{"compound": "monazite-type BiPO4", "space_group": "P21/c", "system": "temperature: 300", "method": "DFT (r2SCAN)", "r2SCAN Boltzmann-transport lattice thermal conductivity κl along the best-conducting direction at 300 K [W/m·K]": 1.78, "κL (avg., isotopically pure, 300 K, r2SCAN-BTE) [W/m·K]": 1.47, "four-phonon scattering fraction for heat-carrying modes at 300 K from the Boltzmann transport equation with r2SCAN [%]": 13, "phonon mean-free-path at a normalised accumulated thermal conductivity of 0.5 at 300 K (Peierls–Boltzmann equation, r²SCAN) [nm]": 3.1}
{"compound": "CaTiO3 (calcium titanate)", "space_group": "R3c", "system": "temperature: 300", "method": "DFT (r2SCAN)", "r2SCAN Boltzmann-transport lattice thermal conductivity κl along the best-conducting direction at 300 K [W/m·K]": 5.34, "κL (avg., isotopically pure, 300 K, r2SCAN-BTE) [W/m·K]": 5.15, "four-phonon scattering fraction for heat-carrying modes at 300 K from the Boltzmann transport equation with r2SCAN [%]": 9, "phonon mean-free-path at a normalised accumulated thermal conductivity of 0.5 at 300 K (Peierls–Boltzmann equation, r²SCAN) [nm]": 14.3}
{"compound": "NaI (sodium iodide)", "space_group": "Fm-3m", "system": "temperature: 300", "lab value": "thermal conductivity = 1.8 W/(m K) (300 K)", "method": "r2SCAN+rVV10", "r2SCAN Boltzmann-transport lattice thermal conductivity κl along the best-conducting direction at 300 K [W/m·K]": 2.14, "κL (avg., isotopically pure, 300 K, r2SCAN-BTE) [W/m·K]": 2.14, "four-phonon scattering fraction for heat-carrying modes at 300 K from the Boltzmann transport equation with r2SCAN [%]": 32, "phonon mean-free-path at a normalised accumulated thermal conductivity of 0.5 at 300 K (Peierls–Boltzmann equation, r²SCAN) [nm]": 19.0, "phononic thermal conductivity κph parallel to the crystallographic a axis at 300 K from the BTE at the r2SCAN level [W/m·K]": 2.14, "b-axis κl at T = 300 K obtained by solving the BTE with the r²SCAN functional [W/m·K]": 2.14}
{"compound": "KInS2", "space_group": "R-3m", "system": "temperature: 300", "method": "DFT (r2SCAN)", "r2SCAN Boltzmann-transport lattice thermal conductivity κl along the best-conducting direction at 300 K [W/m·K]": 3.07, "r2SCAN phonon thermal conductivity κph in the direction of poorest heat conduction at 300 K [W/m·K]": 2.11, "lattice thermal conductivity anisotropy κ_max/κ_min at 300 K (r2SCAN)": 1.5, "κL (avg., isotopically pure, 300 K, r2SCAN-BTE) [W/m·K]": 2.76, "average phonon linewidth-to-frequency ratio at 300 K from the Boltzmann transport equation with r2SCAN [%]": 3.9, "phonon mean-free-path at a normalised accumulated thermal conductivity of 0.5 at 300 K (Peierls–Boltzmann equation, r²SCAN) [nm]": 13.0}
{"compound": "LaLuO2Te", "space_group": "P4/nmm", "system": "temperature: 300", "method": "r2SCAN+rVV10", "r2SCAN Boltzmann-transport lattice thermal conductivity κl along the best-conducting direction at 300 K [W/m·K]": 6.12, "vdW-corrected r2SCAN phonon thermal conductivity κph in the direction of poorest heat conduction at 300 K [W/m·K]": 1.56, "κL,max/κL,min (r2SCAN+vdW, 300 K)": 3.9, "κL (avg., isotopically pure, 300 K, r2SCAN-BTE) [W/m·K]": 4.63, "mean fractional phonon linewidth ⟨Γ/ω⟩ at T = 300 K from vdW-corrected r²SCAN [%]": 2.0, "off-diagonal fraction κOD/κL at 300 K (BTE, r2SCAN) [%]": 4}
{"compound": "RaIF", "space_group": "P4/nmm", "system": "temperature: 300", "method": "DFT (r2SCAN)", "r2SCAN Boltzmann-transport lattice thermal conductivity κl along the best-conducting direction at 300 K [W/m·K]": 1.75, "smallest principal value of the lattice thermal conductivity tensor at 300 K from the Boltzmann transport equation with r²SCAN [W/m·K]": 0.88, "anisotropy factor κ_lat(max)/κ_lat(min) at T = 300 K from the BTE with the r2SCAN meta-GGA": 2.00, "κL (avg., isotopically pure, 300 K, r2SCAN-BTE) [W/m·K]": 1.46, "average phonon linewidth-to-frequency ratio at 300 K from the Boltzmann transport equation with r2SCAN [%]": 3.3, "off-diagonal fraction κOD/κL at 300 K (BTE, r2SCAN) [%]": 6}
{"compound": "YAuO2", "space_group": "R-3m", "system": "temperature: 300, grain: 20", "method": "DFT (r2SCAN)", "r2SCAN Boltzmann-transport lattice thermal conductivity κl along the best-conducting direction at 300 K [W/m·K]": 6.04, "κL (avg., isotopically pure, 300 K, r2SCAN-BTE) [W/m·K]": 5.39, "four-phonon scattering fraction for heat-carrying modes at 300 K from the Boltzmann transport equation with r2SCAN [%]": 22, "phonon mean-free-path at a normalised accumulated thermal conductivity of 0.5 at 300 K (Peierls–Boltzmann equation, r²SCAN) [nm]": 8.8}
{"compound": "Cs2RbSbO3", "space_group": "P213", "system": "temperature: 300", "method": "DFT (r2SCAN)", "r2SCAN Boltzmann-transport lattice thermal conductivity κl along the best-conducting direction at 300 K [W/m·K]": 0.53, "κL (avg., isotopically pure, 300 K, r2SCAN-BTE) [W/m·K]": 0.53, "four-phonon scattering fraction for heat-carrying modes at 300 K from the Boltzmann transport equation with r2SCAN [%]": 22, "phonon mean-free-path at a normalised accumulated thermal conductivity of 0.5 at 300 K (Peierls–Boltzmann equation, r²SCAN) [nm]": 13.2}